{"formula": "HfZrSi2O8", "sg": "I-4m2", "xc": "HSE06 hybrid DFT", "calculated bandgap energy [eV]": 6.64}
{"formula": "Bi3Te2S", "sg": "P-3m1", "case": "-2.4% biaxial strain in the (0001) plane, other dimensions held", "xc": "PBE+D3(BJ)", "remark": "doubtful: the gap is so narrow that the bands may be crossed or inverted", "calculated bandgap energy [eV]": 0.05}
{"formula": "ordered CsSnBr1.5I1.5", "sg": "Cmmm, #65", "xc": "HSE06@PBE", "calculated bandgap energy [eV]": 0.48, "measured": "CsSnBr1.5I1.5 (alloy, Pm-3m): band gap 1.56 eV (diffuse reflectance)"}
{"formula": "wurtzite CdTe", "sg": "P63mc, #186", "xc": "GGA-PBEsol", "calculated bandgap energy [eV]": 0.68, "measured": "CdTe (wurtzite, P63mc): band gap 1.53 eV (nanostructure, micro-photoluminescence)"}
{"formula": "CaNbO2S", "sg": "P4/mmm, #123", "case": "in the SrNbO2S lattice", "xc": "PW91", "calculated bandgap energy [eV]": 0.00}
{"formula": "BiScO3", "sg": "R3m, #160", "case": "at p = 5 GPa", "xc": "GW (G₀W₀@PBEsol)", "calculated bandgap energy [eV]": 3.80}
{"formula": "ordered Ge1.5Si1.5N4", "sg": "Pm, #6", "xc": "GGA-PBE", "calculated bandgap energy [eV]": 3.37}
{"formula": "ordered Ge0.25Si0.75O2", "sg": "Immm, #71", "case": "biaxially strained by +1.5% in the (001) plane, cell otherwise fixed", "xc": "HSE06@PBE", "calculated bandgap energy [eV]": 5.46}
{"formula": "L1₂-ordered AgPt3", "xc": "GGA-PBE", "calculated bandgap energy [eV]": 0.00}
{"formula": "MgPtAgGa", "sg": "F-43m, #216", "case": "at p = 8 GPa", "xc": "optB88-vdW", "calculated bandgap energy [eV]": 0.00}
{"formula": "γ''-FeN", "case": "under biaxial strain of +0.5% in the (001) plane", "xc": "GGA-PBE", "calculated bandgap energy [eV]": 0.00}
{"formula": "MgVPCl", "sg": "P4/mmm, #123", "case": "under biaxial strain of -1.5% in the (001) plane", "xc": "GGA-PBE", "calculated bandgap energy [eV]": 0.00}